Formula  Symmetry  System  Method  Result  observed
ordered Ge1.5Si1.5N4  C2, monoclinic  aluminum-for-silicon substitution (Al_{Si}) (site 2 of 2), site fraction 1/6  HSE06+D3(BJ)  calculated largest energy gap near the Fermi level 4.030 eV; calculated HOMO-LUMO energy gap ΔE_HL 0.000 eV; net μ_spin per cell 1 μB; maximum atom-resolved spin moment 0.116 μB  -
InGaAlP3  P3m1, trigonal  (11-20) face, 4.0 Å thick layer  HSE06@PBE  electron affinity χ 3.44 eV  -
NiAl (nickel monoaluminide)  R-3m, rhombohedral  -  SevenNet-l3i5 (machine-learned potential)  volume 12.5 Å3/atom  NiAl (Pm-3m): volume 11.96 Å³/atom (diffraction)
ordered Mg0.6Zn0.4O  C2/m, monoclinic  (100) face, 4.3 Å thick layer  HSE06+D4  calculated E_g 0.57 eV  -
MgZn2O3  Imm2, orthorhombic  -  GGA-PBEsol  calculated E_g 1.40 eV  MgZn2O3 (alloy, P63mc): band gap 3.99 eV (film, optical transmission)
CoCuAl2  -  (110)-oriented film, thickness: approx. 10 Å  GGA-PBE  calculated E_g 0.00 eV  -
NaLiAl2O4  C2/m, monoclinic  (010) face, 4.3 Å thick layer  HSE06@PBE  calculated lowest direct bandgap 4.059 eV  -
TaW2  P-3m1, trigonal  (10-10) face, 11.8 Å thick layer  r²SCAN  work function 4.19 eV  -
Zr4Al2CN  P-3m1, trigonal  neutral aluminum self-interstitial (Al_{i}), relative to the pure elements, supercell of 32 atoms  GGA-PBEsol  energy of formation -0.35 eV  -
W6MoN7  P-6m2, hexagonal  chlorine-for-nitrogen substitution (Cl_{N}) (site 2 of 4), 14.3% Cl-doped  r²SCAN  ⟨d⟩ from the doped site to its 6 NNs 2.693 Å; ΔV/V (per-atom volumes) 9.291 %  -
HfZrTi2Si4  P-1  Ga substituting for Si (next to 1 Hf, 2 Si, 4 Ti and 2 Zr), 1 in 16  r²SCAN  unit cell dimension a 5.155 Å; unit-cell edge length b 6.776 Å; unit-cell parameter c 7.415 Å; ⟨d⟩ from the doped site to its 9 NNs 2.685 Å; ΔV/V (per-atom volumes) 0.562 %  -
ScGaO3  R-3  -  GGA-PBEsol  ρ 5.016 g/cm^3; mean nearest-neighbour distance 2.001 Å; unit cell dimension a 5.234 Å; unit-cell parameter c 13.62 Å; mean bond length at the Sc site for 6-fold coordination 2.144 Å; mean bond length at the Ga site for 6-fold coordination 1.996 Å  -